Experiment gives unstrained P2SnZn (chalcopyrite, I-42d) a band gap of 1.6 eV. Within DD-r2SCANH+SOC, chalcopyrite P₂SnZn (+1.6% biaxial strain in the (100) plane) is found to have a calculated min. direct gap of 1.498 eV.
monoclinic N₂OS₃ (Cc) (at 2 GPa) was studied in HSE06+D3(BJ), where its calculated min. direct gap equals 3.144 eV.
Within LMBJ, CaGa2O4 (P21/m) (on the lattice of CaAl2O4) is found to have a calculated min. direct gap of 6.782 eV.
orthorhombic AlB₂N₃ (Imm2) was studied in DD-r2SCANH, where its calculated min. direct gap equals 5.558 eV.
Ga2Al2P3Sb (R3m) (+4.5% shear strain between [0001] and [1-100]) was studied in RS-DDH, where its calculated min. direct gap equals 0.744 eV.
Experiment gives CsN2Ta (Fd-3m) a band gap of 2.2 eV (powder, diffuse reflectance). Within LDA, filled β-cristobalite-type CsN₂Ta is found to have a calculated min. direct gap of 2.148 eV.
monoclinic ordered Cd₀.₄Hg₀.₄Zn₀.₂S (Cm) was studied in HSE06, where its calculated min. direct gap equals 1.449 eV and its hole effective mass m_h* harmonically averaged over directions equals 0.325 m_e.
Within HSE06, cubic ordered MgS₀.₂₅Se₀.₇₅ (Pm3̄m) (-1.6% uniaxial strain along [110]) is found to have a calculated min. direct gap of 2.736 eV.
Experiment gives unstrained CdGeP2 (chalcopyrite, I-42d) a band gap of 1.8 eV (298 K). Within PBE0, chalcopyrite CdGeP2 (I-42d) (+1% biaxial strain in the (001) plane) is found to have a calculated min. direct gap of 2.247 eV, an E_strained − E_unstrained of 1.423 meV/atom and an average in-plane stress (tensile positive) of 1.006 GPa.
rhombohedral Ca₃Nb₂O₈ (R3̄m) was studied in GW (G₀W₀@HSE06), where its calculated min. direct gap equals 6.302 eV.
Within B1WC, cubic CsF₆Rb₂Rh (Fm3̄m) is found to have a calculated min. direct gap of 4.389 eV.
As measured, AgCd2GaS4 (Pmn21) has a band gap of 2.28 eV (single crystal, 297 K, optical absorption edge). Within DD-r2SCANH, tetragonal AgCd₂GaS₄ (I4̄2m) is found to have a calculated min. direct gap of 2.543 eV.